Calculated properties

SnSiO4 (space group P2), -1.2% biaxial strain in the (100) plane; MACE-MPA-0 (machine-learned potential); cell volume per atom: 14.5 Å^3/atom
Cd₃GaInO₆ (space group R3m); DFT (PBEsol); ΔE_f: -1.23 eV/atom
indium monotelluride (space group P6₃/mmc), at 2 GPa; PET-OMat-S+D3(BJ) (machine-learned potential); K_0: 35 GPa [expt.: InTe (I4/mcm): bulk modulus = 28.7 GPa (high-pressure diffraction)]
WMoO4 (space group Cm), at 3 GPa; r2SCAN+rVV10; hole effective mass (harmonic mean over directions): 0.444 m_0
tantalum pentoxide (space group Pbam), ε_biax = -3% in the (001) plane; DFT (PBEsol); lowest Γ-point phonon frequency excluding acoustic modes (imaginary reported as negative): -32.79 1/cm; mean high-frequency relative permittivity: 4.202; static refractive index n(0) averaged over directions: 2.050 [expt.: unstrained Ta2O5 (phase not stated): electronic permittivity = 4.84 (refractive index squared), refractive index = 2.24 (single crystal, at 514.5 nm)]
NbMoS4 (space group P-6m2); DFT (PBEsol) (remark: doubtful: it includes the strain energy of another functional's geometry); ΔE_f: -1.05 eV/atom
Au₁₀BiSn (space group C2), uniaxial strain ε = -0.8% along [100]; DFT (PBE); density of states N(E) averaged over approximately E_F ± 0.4 eV: 0.313 states/eV per atom; strain energy per atom: 0.270 meV atom⁻¹; applied uniaxial stress (σ > 0 for tension): -0.388 GPa
Hf₂O₈SnZr (space group Cmmm), at 6 GPa; DFT (PBE); longest Zr bond length in the first coordination shell: 2.105 Å; ΔV/V_0: -2.843 %
cobalt(II) selenide (space group P6₃/mmc); PW91 (remark: doubtful); magnetic moment per atom: 0.09 Bohr magnetons per atom
InMnO₃ (space group P6₃/mmc), ε_biax = -0.8% in the (0001) plane; DFT-LDA (remark: not the ground state); density of states N(E) averaged over approximately E_F ± 0.2 eV: 0.182 states/eV per atom; spin polarisation near the Fermi level: 14.40 %; largest single-site spin moment (m_max): 3.679 Bohr magnetons [expt.: InMnO3 (P63cm): ordered moment = 3.25 μB (for Mn, at 1.5 K, by neutron diffraction, on a powder)]
Ge₂NiPt₃Si₂ (space group Pm), uniaxial strain ε = -2.4% along [001]; vdW-DF-cx; density of states N(E) averaged over approximately E_F ± 0.4 eV: 0.276 states/eV per atom
Cd₃S₂Se (space group Imm2); Stillinger-Weber (force field); cell volume per atom: 25.8 Å^3/atom
Sn2CGe (space group P-4m2); DFT (PBEsol); length of lattice vector a: 3.906 Å; c lattice constant: 5.673 Å; calculated density: 6.177 g/cm³; ⟨d_NN⟩: 2.350 Å; minimum first-shell distance around Ge: 2.566 Å; longest Ge bond length in the first coordination shell: 2.566 Å
Al4PSb3 (space group Cm); PET-OMAD-S (machine-learned potential); cell volume per atom: 26.7 Å^3/atom
A-type lanthanum oxide, ε_biax = -2% in the (0001) plane; GW (G0W0@PBE) (remark: doubtful: the step to a band edge, which was taken from another method's bands, may not hold here); theoretical E_g: 5.33 eV [expt.: unstrained La2O3 (hexagonal, P-3m1): band gap = 5.8 eV]
AsCrNi (space group P6̄2m); DFT (r2SCAN); density of states N(E) averaged over approximately E_F ± 0.2 eV: 0.255 states/eV per atom; spin polarisation near the Fermi level: 4.68 %; largest single-site spin moment (m_max): 3.333 Bohr magnetons [expt.: ordered moment = 1.25 μB (powder, for Cr, neutron diffraction)]
AlMn (space group P4/mmm); DFT (PBEsol) (remark: not the ground state); ΔE_f: -0.10 eV/atom [expt.: AlMn (phase not stated): formation enthalpy = -43.4 kJ/mol]
Ag₁₀KY (space group P6/mmm), uniaxial strain ε = -1.6% along [11̄00]; DFT (PBEsol); cell volume per atom: 20.1 Å^3/atom
zinc-blende gallium nitride, ε_biax = +0.75% in the (001) plane; PBE+D3(BJ); mean high-frequency relative permittivity: 6.164; static refractive index n(0) averaged over directions: 2.483 [expt.: unstrained GaN (zinc blende, F-43m): electronic permittivity = 5.35 (single crystal, 300 K), refractive index = 2.3 (infrared)]
Ga₈Y₃ (space group Immm); r2SCAN+rVV10; theoretical E_g: 0.00 eV
Hf₅N₈Sn (space group R3̄m), ε_biax = -3% in the (0001) plane; DFT (PBE) (remark: doubtful); strain energy per atom: 31.03 meV atom⁻¹
CuS2 (space group Pnnm); DFT (PBE); cell volume per atom: 16.7 Å^3/atom [expt.: CuS2 (P21): volume = 15.50 Å³/atom (293 K, diffraction)]
PdPtSi₂ (space group Pmn2₁); DFT (PBEsol); length of lattice vector a: 3.542 Å; length of lattice vector b: 5.550 Å; c lattice constant: 5.982 Å; calculated density: 10.10 g/cm³; ⟨d_NN⟩: 2.423 Å; minimum first-shell distance around Pt: 2.432 Å
MoNb₂Se₈W (space group Pmm2), uniaxial strain ε = -1.5% along [001]; PBE+D3(BJ) (remark: doubtful: the average over energy may be far from the value at the Fermi level itself, and can even change the other way); density of states N(E) averaged over approximately E_F ± 0.4 eV: 0.479 states/eV per atom